Calculations on stannite Cu2HgSiTe4 (I-42m) with DFT (PBEsol) yield a V/N of 27.3 Å3/atom.

Calculations on MgCd2SeTe2 (P3m1) (-2.4% uniaxial strain along [1-100]) with BLYP yield a V/N of 34.7 Å3/atom.

With MACE-MPA-0 (machine-learned potential), we obtain for Mo2RuCo (P3m1) a V/N of 14.1 Å3/atom.

Calculations on Ti4HfCN4 (R3m) (-0.75% biaxial strain parallel to (0001)) with DFT (PBEsol) yield a V/N of 9.8 Å3/atom.

Calculations on ordered Zn0.5Hg0.5Se0.75Te0.25 (Pm) (ε_[100] = +1.2%, uniaxial) with DFT (PBEsol) yield a V/N of 26.9 Å3/atom.

Calculations on Pt3NiAl4 (R3) (-1.2% biaxial strain parallel to (0001)) with DFT (PBEsol) yield a V/N of 13.7 Å3/atom.

With DFT (PBEsol), we obtain for GeO2 (P43212) a V/N of 14.9 Å3/atom. Measurements on GeO2 (P42/mnm) find a volume of 9.26 Å³/atom (diffraction).

With DFT (PBEsol), we obtain for GaB4N5 (R3m) (+2% biaxial strain parallel to (10-10)) a V/N of 7.1 Å3/atom.

Calculations on ZrNbSiGe (Pmm2) (at 6 GPa) with DFT-LDA yield a V/N of 16.2 Å3/atom.

Calculations on NbSiC2 (P-3m1) with rev-vdW-DF2 yield a V/N of 11.8 Å3/atom.

With DFT (r2SCAN), we obtain for ordered Hf0.5Ti0.5VSi2 (R3m) a V/N of 15.0 Å3/atom.

Calculations on Nd3Fe4Ni9B2 (P6/mmm) with DFT (PBE) yield a V/N of 13.6 Å3/atom.